First-principles data

With LDA, we obtain for Sn3MoS8 (Pm) a mean atomic volume of 20.7 A^3/atom.
Calculations on SnEuNSb (P3m1) with SevenNet-0 (machine-learned potential) (remark: doubtful: it relaxed to a cell whose proportions differ from the given one's by over 8%; without LO-TO splitting) yield a highest Γ-point phonon frequency of 380 cm-1.
With PBE, we obtain for TiZrCaBaO6 (F-43m) a calculated density of 5.099 g/cm3, a nearest-neighbor distance averaged over all atoms of 2.166 angstrom, a lattice parameter a of 8.130 angstrom and an avg. NN distance at the Ba site (12 neighbors) of 2.875 angstrom.
With PBE, we obtain for ordered Hf0.5Zr0.5C (R-3m) (+3% biaxial strain in the (0001) plane) an average DOS within approximately ±0.2 eV of the Fermi level of 0.149 states/eV per atom, an energy difference ΔE with respect to the unstrained lattice of 33.95 meV/atom and an average in-plane stress (tensile positive) of 13.48 GPa.
As measured, unstrained ScAlO3 (Pnma) has a volume of 9.30 Å³/atom (diffraction). Calculations on orthorhombic perovskite scandium aluminate (-3% uniaxial strain along [001]) with PBEsol yield a mean atomic volume of 9.2 A^3/atom.
With PBE, we obtain for ordered Zr0.5Ti0.5Se2 (P2_1/m) a first-shell ⟨d⟩ at the Se site of 2.656 angstrom.
With SevenNet-0 (machine-learned potential), we obtain for Fe2NF2Cl (Pmmm) (remark: not the ground state) a lowest zone-centre optic mode frequency (negative when imaginary) of -69.20 cm-1.
Calculations on AlSc2N3 (I-4m2) with LDA yield a lowest zone-centre optic mode frequency (negative when imaginary) of 174.3 cm-1.